DFT results

- La6RuBi2 [P-62m]: r2SCAN+rVV10 density 7.84 g/cm3, E_compound − E_competing phases 52 meV/atom, cohesive energy (E_coh) 4.81 eV per atom, DOS(E_F) 0.75 per eV per atom
- Lu5Pt3 [P6_3/mcm]: r²SCAN magnetic moment 0.00 μB per atom
- SrNiSn3 [I4mm], (100)-oriented surface, spin-unpolarized: r²SCAN surface energy γ 0.63 J/m^2
- Pd2Se3 [Pmmn]: r²SCAN electronic contribution to the dielectric constant from r2SCAN 11.19
- PbTi2O5 [Pmmn], (001)-oriented surface: r²SCAN surface energy γ 0.50 J/m^2
- B-Ta2O5: r2SCAN+rVV10 separation between the STH level and the top of the valence band 1.60 eV, self-trapping energy E_ST of a hole 0.49 eV, O-centered hole polaron level depth 1.60 eV
- CaAl2Sb2O7 [R32]: HSE06 computed band gap E_g 4.36 eV
- Ga24TiSi7C8N24 [Cm]: r2SCANh computed band gap E_g 3.85 eV
- Si8Te7Se [R3m]: r2SCAN+rVV10 magnetic moment 0.00 μB per atom
- RbCo3O6 [C2/m], share: 10: HSE06 with 10% exact exchange HSE06 band gap with 10% exact exchange 0.88 eV
- AuZnAl [Fddd]: r²SCAN modulus of rigidity 18 GPa, modulus of elasticity 50 GPa
- Mg3Pd3Au2 [Pmmm]: r²SCAN modulus of rigidity 51 GPa, modulus of elasticity 134 GPa
- LuSb15Br48 [Cm], (010) surface: r2SCAN+rVV10 surface energy γ 0.22 J/m^2
- PrPt4In [F-43m], (100)-oriented surface: r²SCAN surface energy γ 1.26 J/m^2
- Pd2AuBi [Pmma]: r2SCAN+rVV10 mean atomic volume 18.0 Å^3/atom
- LaPd2Al2 [P4/nmm], (001)-oriented surface: RPA, on RPBE's structures H adsorption energy (RPA) -0.50 eV
- Ga2AlAsTe3 [Cm]: r2SCAN+rVV10 magnetic moment 0.00 μB per atom
- Ga2TeSe2 [I4_1md]: r2SCAN+rVV10 density 4.99 g/cm3, E_compound − E_competing phases -10 meV/atom, cohesive energy (E_coh) 3.39 eV per atom
- NdMnO4 [P2_1/c]: a learned potential, on slabs that it relaxed and DFT didn't area-weighted surface energy of the Wulff shape (MLIP-relaxed slabs, no DFT relaxation) 0.77 J/m^2, fractional contribution of the dominant facet family to the Wulff surface area, using MLFF-relaxed rather than DFT-relaxed slabs 42 %, equilibrium crystal shape (ECS) flatness (slabs relaxed by ML potential, not DFT) 1.09, elongation of the Wulff construction from slabs optimized with a machine learning interatomic potential but not with DFT 1.37, Wulff particle sphericity Ψ (surface slabs relaxed by a machine-learning force field, not DFT) 0.89
- Ta2Se [P4/nmm]: r2SCAN+rVV10 computed band gap E_g 0.00 eV; vs experiment: band gap 0 eV (a metal, no gap)
- HfTaC2 [R-3m], dilute Ir dopant: r²SCAN ΔH_sol(Ir) 2.37 eV, solution energy of Ir referenced to its chemical potential at saturation 2.87 eV, change in supercell volume due to one Ir atom -1.4 Å3
- orthorhombic Ni3Sb: r²SCAN density 9.87 g/cm3, E_compound − E_competing phases 34 meV/atom, cohesive energy (E_coh) 4.20 eV per atom, DOS(E_F) 0.70 per eV per atom
- Sr2GdMoO6 [P2_1/c], (11-1)-oriented surface: r²SCAN surface energy γ 1.05 J/m^2
- ScTiGe4 [Amm2], (100)-oriented surface: r2SCAN+rVV10 workfunction 4.54 eV
- NiTi6N4 [Cmcm]: r²SCAN bulk elastic modulus 237 GPa
- MgMo2O7 [P21/c]: r2SCAN+U density 3.44 g/cm3, E_compound − E_competing phases 8 meV/atom
- Ag3AuIr4(SO4)8 [C2/m]: HSE06 E_f -1.02 eV per atom
- ZnInGaO4 [Cm], elements: metals: r²SCAN lowest antisite pair formation energy 0.18 eV
- BiIrO4 [C2/c]: r²SCAN density 10.45 g/cm3, E_compound − E_competing phases 7 meV/atom, cohesive energy (E_coh) 4.50 eV per atom, DOS(E_F) 0.28 per eV per atom
- CaCe2P3 [P-3m1]: r²SCAN density 4.53 g/cm3, E_compound − E_competing phases 13 meV/atom, cohesive energy (E_coh) 4.96 eV per atom, DOS(E_F) 1.52 per eV per atom
- Hf4PdCu [Cmmm], (131)-oriented surface: r²SCAN surface energy γ 1.84 J/m^2
- CaPd4As2 [P4_2/mnm], (211)-oriented surface: RPBE adsorption energy of atomic hydrogen at the GGA-RPBE level -0.24 eV, adsorption energy of atomic oxygen at the GGA-RPBE level 0.48 eV, RPBE adsorption energy difference E_ads(H) − E_ads(O) -0.72 eV